Calculated properties

Calculations on CdI2-type silicon disulfide (space group P-3m1, #164) (sheared by +6.75% between the [0001] and [1-100] axes) with r2SCAN+D3(BJ) yield an energy relative to the unstrained cell of 2.076 meV/atom and a shear stress of 0.460 GPa.
With rev-vdW-DF2, we obtain for CAl4Cl6O (space group R3m, #160) (remark: doubtful) a hole mass (harmonic mean over directions) of 1.527 m_e.
Calculations on CsAgRuCl6 (space group P312, #149) with CAM-B3LYP yield a magnetic moment of 0.22 μB/atom.
With SevenNet-0 (machine-learned potential), we obtain for Mg2LuSbO6 (space group R3) a volume of 11.8 Å³/atom.
Calculations on Sr3V2Se7 (space group I4/mmm, #139) (at 4.5 gigapascals) with PBEsol+DMFT yield a largest lasting moment of a d shell in the paramagnet of 0.997 μB, a largest instantaneous moment of a d shell of 2.005 μB and a mass enhancement of the quasiparticles of 1.801.
Calculations on CoCu15 (space group P-6m2, #187) with PBEsol yield a volume of 11.3 Å³/atom.
Calculations on MgV2O4 (space group I41/amd, #141) (at 5 gigapascals) with PBEsol+DMFT yield a largest lasting moment of a d shell in the paramagnet of 1.880 μB and a largest instantaneous moment of a d shell of 2.131 μB.
Calculations on WFe2Pt (space group I-4m2, #119) with HSEsol yield a computed band gap of 0.00 eV.
Calculations on Ag2In2STe3 (space group C2) (at 3 GPa) with PBEsol yield a computed smallest direct gap of 0.405 eV.
Calculations on Y2Pt4ZnPb3 (space group P-4m2, #115) with LDA yield a volume of 20.6 Å³/atom.
Calculations on Ti2ZrMoTe8 (space group P2/m, #10) with PBEsol+DMFT yield a largest lasting moment of a d shell in the paramagnet of 1.190 μB, a largest instantaneous moment of a d shell of 2.174 μB and a mass enhancement of the quasiparticles of 1.674.
With LDA, we obtain for Co4Ga3Pb (space group R-3m, #166) a density of states within about 0.2 eV of the Fermi level of 0.688 states/eV per atom.
Calculations on SrPdFeAl5 (space group Imm2) with PET-OMat-S (machine-learned potential) yield a bulk modulus of 66 GPa.
Calculations on Sr4CaCd (space group P4/mmm, #123) with PBEsol yield a lowest optical phonon at the zone centre (negative if imaginary) of 39.82 cm⁻¹.
Calculations on Na2Nb2Se3O (space group P3m1, #156) with HSE06 yield a computed smallest direct gap of 1.377 eV and a hole mass (harmonic mean over directions) of 0.602 m_e.
Calculations on Cs3ScF6 (cesium hexafluoroscandate) (space group Fm-3m, #225) (in the Cs3TbF6 lattice) with HSE06 yield a computed smallest direct gap of 7.973 eV.
With LDA, we obtain for Ag3InSnBi (space group R3, #146) (sheared by +3% between the [0001] and [1-100] axes) a computed band gap of 0.00 eV.
Calculations on beta-Ga2Se3 (space group Cc) with HSE06 yield a computed band gap of 2.12 eV. When it is measured, the band gap is 1.98 eV (β, 300 K, indirect, optical absorption).
With SevenNet-0 (machine-learned potential), we obtain for Cd7Se3Te4 (space group R3m, #160) (sheared by +2.4% between the [1-100] and [0001] axes) an energy relative to the unstrained cell of 0.561 meV/atom and a shear stress of 0.225 GPa.
With LDA, we obtain for LuCoGa5 (space group P4/mmm, #123) a density of states within about 0.2 eV of the Fermi level of 0.293 states/eV per atom.
With LDA, we obtain for TiS2 (space group R-3m) a volume of 19.3 Å³/atom. Measurements on TiS2 (C2/m) find a volume of 39.12 Å³/atom (diffraction).
With r2SCAN, we obtain for Sn5Si3 (space group P-4m2) a formation energy of 0.15 eV/atom.
Calculations on Ca2SeF2 (space group P-3m1, #164) (in the Ca2SF2 lattice) with HSE06 yield an electron effective mass of 0.59 m_e.
With MS2, we obtain for Hf6PdGa2 (space group P-62m) (remark: doubtful: it includes the strain energy of another functional's geometry) a formation energy of -0.42 eV/atom.
Calculations on Tl2VSCl5 (space group I4mm) (+3% biaxial strain in the (001) plane) with PBEsol yield a volume of 24.4 Å³/atom.
Calculations on C4N5S3 (space group P-1) (at 4.5 GPa) with r2SCAN+D3(BJ) yield a lattice constant a of 3.911 Å, a lattice constant b of 8.039 Å, a lattice constant c of 9.430 Å, a density of 2.563 g/cm³ and a mean distance to the nearest neighbour of 1.424 Å.
With r2SCAN, we obtain for CsNa2AsSe4 (space group I-42m, #121) a formation energy of -0.89 eV/atom.
With r2SCAN, we obtain for ordered Hf0.5Ti0.5MoO5 (space group P-1, #2) (ε_[001] = +0.8%, uniaxial) an electron effective mass of 1.17 m_e.
Calculations on ordered VS0.5Se1.5 (space group Pmm2, #25) with r2SCAN+D3(BJ) yield a largest spin moment on one atom of 1.135 μB.
Calculations on Cd2Zn5Te7 (space group R3m, #160) with PBEsol yield a formation energy of -0.38 eV/atom.
Calculations on NaBiTi2O6 (bismuth sodium titanate) (space group C2/m, #12) with optPBE-vdW yield a formation energy of -2.61 eV/atom.
Calculations on Ru2NiAl4 (space group R-3m, #166) with MACE-MPA-0 (machine-learned potential) yield a shear modulus (Hill average) of 72.23 GPa, a Young's modulus (Hill average) of 188.8 GPa, an elastic constant C11 of 278.0 GPa, an elastic constant C12 of 112.1 GPa, an elastic constant C13 of 113.9 GPa and an elastic constant C33 of 232.9 GPa.